Computed values

Calculations on orthorhombic InAlMgSe$_4$ in Imma, no. 74 with r2SCAN meta-GGA yield a mean clamped-ion dielectric constant of 6.541 and a n$_∞$ (orientational average) of 2.558.
With optB88-vdW, we obtain for orthorhombic ordered Sn$_{0.5}$Ge$_{0.5}$S$_{0.5}$Se$_{0.5}$ in Pmmn, no. 59 a minimum optical phonon frequency ω$_{min}$ at the Γ point (imaginary modes negative) of -81.09 cm-1.
Calculations on hexagonal Sn$_5$Mg in P$\bar{6}$2m, no. 189 with GGA-PBEsol yield a ρλ figure of merit for c-axis transport of 9.139 10⁻¹⁶ Ω m².
Calculations on rhombohedral ordered In$_{0.5}$Ga$_{0.5}$S in R3m, no. 160 (-3% biaxial strain parallel to (0001), zero out-of-plane strain) with r2SCAN+D3(BJ) yield a strain energy of 19.13 meV per atom and an avg. in-plane stress (+ = tension) of -4.449 GPa.
Calculations on rhombohedral Na$_2$CsAs in R3m, no. 160 with MACE-MPA-0 (machine-learned potential) yield a minimum optical phonon frequency ω$_{min}$ at the Γ point (imaginary modes negative) of 37.95 cm-1.
With r2SCAN meta-GGA, we obtain for tetragonal SnLaC in P4/nmm, no. 129 an average volume per atom of 24.2 Å^3/atom.
Calculations on rhombohedral Ni$_3$Ba in R$\bar{3}$m, no. 166 (+2% strain along the [0001] axis, no transverse cell relaxation) with GGA-PBEsol yield an electronic DOS in a window of about ±0.2 eV centered on the Fermi energy of 0.957 states/eV per atom, an average band velocity magnitude at E$_F$ of 2.692 10⁵ m/s, a strain energy of 2.970 meV per atom and an axial stress under uniaxial loading (tensile positive) of 2.498 GPa.
With r2SCANh, we obtain for tetragonal SnSi$_5$ in I$\bar{4}$m2, no. 119 (uniaxial [110] strain of +2.4%) a theoretical minimum direct energy gap of 0.839 eV.
With r2SCAN meta-GGA, we obtain for Sr3Ag2Mg2P4 in P-3m1 (+2% biaxial strain in the (10-10) plane) (remark: without LO-TO splitting) an ω$_{max}$(Γ) of 334 cm-1.
With SCAN0, we obtain for Ba2AuAs in R3m a theoretical energy band gap of 1.80 eV.
Calculations on lithium fluoride with GGA-PBEsol yield an average volume per atom of 8.0 Å^3/atom. As measured, LiF (Fm-3m) has a volume of 8.17 Å³/atom (diffraction).
Calculations on cubic magnesium peroxide (-3% biaxial strain parallel to (001), zero out-of-plane strain) with G0W0+BSE yield a binding energy E$_b$ of the lowest-energy direct exciton of 3.350 eV, an E$_X$ (lowest bright state) of 7.927 eV and a refractive index n at 589 nm with electron-hole interaction of 1.640.
With HSE06 hybrid DFT, we obtain for orthorhombic ordered LaAs$_{0.75}$Sb$_{0.25}$ in Cmmm, no. 65 an electronic DOS in a window of about ±0.2 eV centered on the Fermi energy of 0.049 states/eV per atom.
With WC, we obtain for NaRhSSe in R3m a theoretical energy band gap of 0.58 eV.
With B3LYP, we obtain for monoclinic Al$_2$Cs$_2$As$_2$S in C2/m, no. 12 (at a pressure of 6 GPa) a minimum optical phonon frequency ω$_{min}$ at the Γ point (imaginary modes negative) of 60.02 cm-1.
Calculations on tetragonal CoFeLaP$_2$ in I$\bar{4}$m2, no. 119 with MACE-MPA-0 (machine-learned potential) yield an average volume per atom of 15.7 Å^3/atom.